Simulation summary

Crystal  Space group  Case  lab value  Functional  Remark  Result
Y3In3AlGaN8  #8  -  -  PET-OMAD-S (machine-learned potential)  -  mean atomic volume 12.3 A^3/atom
GeMg$_{2}$O$_{6}$Si  R3, rhombohedral  -  -  LDA  -  mean atomic volume 9.1 A^3/atom
HfSi$_{2}$Zr  -  (010)-oriented film, about 11 Å thick (on the ordered crystal's own axes), with Nb for the outermost Zr  -  PBE  -  work function 4.27 eV
AsKZn  P6$_{3}$/mmc, hexagonal  neutral As on the Zn site (As$_\text{Zn}$), 24-atom cell, from the pure elements  -  PBEsol  -  defect formation enthalpy ΔH$_{f}$ 1.32 eV
AsGa$_{3}$Sb$_{2}$  P3m1, trigonal  Ge dopant on an As site (Ge$_\text{As}$), 1 in 4  -  PBE  -  substitution energy E$_{sub}$ 0.71 eV
In2NAs  Pmn21  (100) surface, 5.8 Å film  -  PET-OMat-S+D3(BJ) (machine-learned potential)  -  surface energy 0.74 J m-2
SiGe  Pmma  (100) surface, 4.0 Å film, hydrogen-capped  -  HSE06@PBE  -  calculated lowest direct band-gap energy E$_{dir}$ 2.846 eV
AsIn$_{3}$NP  P3m1, trigonal  (11$\bar{2}$0) surface, 4.0 Å film  -  PBEsol  -  ionization potential 5.39 eV
N$_{2}$NbTi  P$\bar{6}$m2, hexagonal  (11$\bar{2}$0) surface, 7.4 Å film  -  PW91  -  density of states within about 0.2 eV of the Fermi energy 0.754 states/eV per atom
HfTiSi2  Pmc21  (110) surface, 9.0 Å film  -  PBEsol  doubtful: it includes the strain energy of another functional's geometry  surface energy 2.29 J m-2
barium hydride  Pnma, orthorhombic  (001) surface, 7.8 Å film  -  PBEsol+D3(BJ)  -  ionization potential 3.67 eV
N$_{2}$NbTa  Amm2, orthorhombic  -  -  r2SCAN  -  mean atomic volume 10.8 A^3/atom
zirconia  -  (100)-oriented film, about 10 Å thick, with S for the outermost O  -  PBE  -  ionization potential 6.57 eV
double perovskite BYNO  -  (110) surface, 9.0 Å film  -  r2SCAN  -  surface energy 1.44 J m-2
Si$_{6}$VW$_{2}$  Immm, orthorhombic  (001) surface, 4.8 Å film  -  r2SCAN  doubtful: it includes the strain energy of another functional's geometry  surface energy 2.90 J m-2
zinc blende GeSn  -  (110) surface, 4.4 Å film, hydrogen-capped  -  PBE  -  surface formation energy with respect to the bulk and H$_{2}$ molecules 0.387 J m-2
palladium  Fm$\bar{3}$m, cubic  (001) surface, 9.7 Å film  -  PBEsol  -  density of states within about 0.2 eV of the Fermi energy 2.088 states/eV per atom
HZO  Pmmn, orthorhombic  (100) surface, 7.1 Å film  -  PBE0@PBE  -  calculated lowest direct band-gap energy E$_{dir}$ 6.226 eV
BaO$_{9}$Si$_{3}$Ti  P$\bar{6}$c2, hexagonal  neutral Li interstitial defect (Li$_\text{i}$), 28-atom cell  -  r2SCAN  -  net magnetic moment of the simulation cell (spin only) 1 Bohr magnetons; maximum local spin moment 0.823 Bohr magnetons
Hf2ZrCN2  Imm2  -  -  WC  -  density of states within about 0.2 eV of the Fermi energy 0.266 states/eV per atom
dinickel boride  I4/mcm, tetragonal  S dopant on a B site (S$_\text{B}$), 25% S  -  PBEsol  -  density of states within about 0.4 eV of the Fermi energy 0.489 states/eV per atom
GaInSe$_{2}$  R3m, rhombohedral  Sb dopant on a Se site (Sb$_\text{Se}$) (next to 3 In), 1 in 14  -  PBE+D3(BJ)  -  a-axis length 3.938 Å; lattice parameter c 24.03 Å; average nearest-neighbor distance at the 3-coordinate dopant site 2.760 Å; volume change per atom 0.735 %
epsilon-iron  -  (10$\bar{1}$0) surface, 17.0 Å film  -  PBE  doubtful  density of states within about 0.2 eV of the Fermi energy 1.619 states/eV per atom
zinc iodide  P4$_{2}$/nmc, tetragonal  ultrathin sheet, 1 layer  -  LDA  -  cleavage energy E$_{cl}$ 0.16 J m-2
BiSbSe2Te  -  Pb substituting for Sb in a sheet, 1 in 7  -  revPBE+D3(BJ)  doubtful  work function 5.03 eV
Al$_{2}$AsP  P$\bar{4}$m2, tetragonal  -  -  r²SCANh  -  calculated largest energy gap near the Fermi level 2.042 eV; calculated energy of the lowest unoccupied state relative to the highest occupied state 2.042 eV
AuSb$_{2}$Sn$_{2}$  Aea2, orthorhombic  -  -  SevenNet-l3i5 (machine-learned potential)  doubtful: the cell is unstable against strain in DFT  Hill shear modulus 5.24 GPa; E$_{VRH}$ 15.26 GPa
corundum-type indium oxide  R$\bar{3}$c, rhombohedral  (0001) surface, 9.7 Å film  bulk In2O3 (Ia-3): band gap 2.6 eV  WC  -  calculated lowest direct band-gap energy E$_{dir}$ 1.442 eV
Ba$_{3}$N  P6$_{3}$/mcm, hexagonal  Y dopant on a Ba site (Y$_\text{Ba}$), 1 in 18  -  PBE  -  substitution energy E$_{sub}$ -0.34 eV
ilmenite magnesium metastannate  -  -  -  PBEsol  -  highest zone-center phonon frequency of the computed cell 614.4 cm⁻¹
NiPd$_{3}$Pt$_{4}$Si$_{8}$  Pm, monoclinic  -  -  PBEsol  -  ρ$_{calc}$ 9.968 g/cm^3; average nearest-neighbor distance 2.398 Å; a-axis length 5.522 Å; b lattice parameter 3.505 Å; lattice parameter c 11.90 Å; angle β between the conventional lattice vectors a and c 90.06 deg
tantalum hemicarbide  R$\bar{3}$m, rhombohedral  -  Ta2C (P-3m1): volume 13.77 Å³/atom (293 K, diffraction)  SevenNet-0 (machine-learned potential)  -  mean atomic volume 14.1 A^3/atom